[DFT-r2SCAN] Sn2AuPd, (10-10)-cut slab, with a thickness of about 15 Å: work function φ = 4.4 eV
[DFT-r2SCAN] In (I-43d, cubic): atomic volume = 27 A^3/atom; vs expt.: In (I4/mmm): volume = 26.02 Å³/atom (diffraction)
[rev-vdW-DF2] BiSnSbTe4 (C2/m, monoclinic), two-dimensional structure, 1L nanosheet: avg. NN distance rNN = 3.073 Å, vertical distance between the top and bottom atoms = 11.28 Å, lattice parameter a = 4.374 Å, unit cell dimension b = 7.587 Å
[SevenNet-0 (machine-learned potential)] Cu3Ag3N2 (P-4m2, tetragonal), cadmium-for-silver substitution (CdAg) (site 2 of 2), sublattice concentration 1/12: ΔE_sub = -0.3 eV
[DFT-r2SCAN] W3TaSi8 (P4/mmm, tetragonal), neutral silicon vacancy defect (VSi) (next to 5 Si, 2 Ta and 3 W), 24-atom supercell, referenced to the pure elements: energy of formation = 2.8 eV
[DFT-r2SCAN] Al, (0001) film, about 12 Å thick, with Cu for the outermost Al: work function φ = 4.6 eV
[DFT-PBEsol] TiMoN (I41md), (110) surface, 7.4 Å film: DOS near EF (about ±0.2 eV) = 0.839 states/eV per atom
[rev-vdW-DF2] Si2CSn (Cm): DOS near EF (about ±0.4 eV) = 0.218 states/eV per atom
[DFT-HSE06] ceria (CeO2) (Fm-3m, cubic), (111) facet, 12.5-Å-thick slab: computed minimum direct energy gap = 3.640 eV; vs expt.: bulk CeO2 (cubic fluorite, Fm-3m): smallest direct gap = 3.27 eV (powder, UV-vis absorption)
[DFT-r2SCAN] TaSe2, neutral selenium vacancy defect (VSe) in a sheet, supercell size: 36 atoms (remark: doubtful): work function φ = 5.0 eV
[DFT-PBE] InGaAl4N6 (Cm), S substituting for N (site 5 of 6), 16.7% S: lattice parameter a = 12.40 Å, unit cell dimension b = 3.223 Å, lattice constant c = 8.128 Å, average distance from the impurity site to the 4 nearest atoms = 2.371 Å, volumetric strain based on volume per atom = 11.71 %
[DFT-PBE] WAu (Pm-3m): atomic volume = 17 A^3/atom
[r2SCAN+D3(BJ)] Cs (P63/mmc), (0001) surface, 17.6 Å film: DOS near EF (about ±0.2 eV) = 1.195 states/eV per atom
[PBE+D3(BJ)] TiZrHfSe6 (P312, trigonal): lattice parameter a = 6.321 Å, lattice constant c = 5.969 Å, theoretical density = 6.362 g/cm³, avg. NN distance rNN = 2.597 Å, average interlayer distance d = 5.969 Å
[DFT-r2SCAN] Bi3GaSc2 (P-6m2, hexagonal): DOS near EF (about ±0.4 eV) = 0.562 states/eV per atom
[DFT-PBE] Pb4SnSeTe2S2 (Imm2): atomic volume = 31 A^3/atom
[MACE-MPA-0 (machine-learned potential)] Rh3Hf3Si2Ge (P-6, hexagonal): atomic volume = 16 A^3/atom
[DFT-r2SCAN] GaInNAs (P3m1, trigonal), (11-20) facet, 3.7-Å-thick slab (remark: doubtful: it includes the strain energy of another functional's geometry): specific surface energy = -0.1 J m-2
[DFT-PBE] NiPtS2 (R3m, rhombohedral), two-dimensional structure, 1L nanosheet (remark: doubtful): work function φ = 5.2 eV
[RPBE] zincblende SiGe, (110) facet, 7.9 Å thick hydrogen-passivated film: EA = 3.2 eV
[PET-OMat-S (machine-learned potential)] HfTaSi2 (R-3m), neutral Si interstitial, 28-atom cell, from the pure elements: energy of formation = 1.7 eV
[DFT-r2SCAN] CdMgSe2 (R3m, rhombohedral), neutral selenium vacancy defect (VSe) (next to 3 Cd and 1 Mg), 28-atom supercell, referenced to the pure elements: energy of formation = 3.1 eV
[DFT-PBE] Nb3Sb (P42/mmc, tetragonal), neutral carbon interstitial (C_{i}), 32-atom supercell at -2.4% equibiaxial strain parallel to (001), Nb-rich growth conditions (remark: doubtful: it includes the strain energy of another functional's geometry): energy of formation = 3.1 eV
[optB86b-vdW] NiCu2Al3 (P-3m1) (remark: doubtful: it includes the strain energy of another functional's geometry): formation enthalpy = -0.4 eV per atom
[DFT-PBEsol] CoPdGe2 (Pmn21), (100) surface, 6.8 Å film: avg. NN distance rNN = 2.329 Å, film thickness measured between the outermost atomic centers = 5.215 Å, closest atom–atom distance = 2.267 Å
[revPBE] W2TaN3 (R32, rhombohedral), titanium-for-tantalum substitution (TiTa), (0001)-oriented, in-plane biaxial strain of +2%, 1 of 4 sites doped: DOS near EF (about ±0.4 eV) = 0.443 states/eV per atom
[MACE-MPA-0 (machine-learned potential)] β-Mg2P2O7: formation enthalpy = -2.7 eV per atom
[DFT (LDA)] W2Se3Te (Pmn21), sheet, 1 layer: me* = 0.42 m0
[DFT-r2SCAN] Al2NiNb (I-4m2, tetragonal) (remark: doubtful: it includes the strain energy of another functional's geometry): formation enthalpy = -0.3 eV per atom
[DFT-PBEsol] GaReBe4 (F-43m, cubic), lithium-for-gallium substitution (LiGa), sublattice concentration 1/8: ΔE_sub = 0.7 eV
[DFT-PBE] Ga3NO3 (R-3m, rhombohedral), neutral gallium vacancy defect (VGa) (next to 6 O), supercell size: 28 atoms: avg. 1NN radial relaxation around the defect (+ outward, − inward) = 0.158 Å, maximum host-atom displacement Δr_max = 0.191 Å
[rSCAN] hexagonal ReB2 (P63/mmc, hexagonal): DOS near EF (about ±0.4 eV) = 0.209 states/eV per atom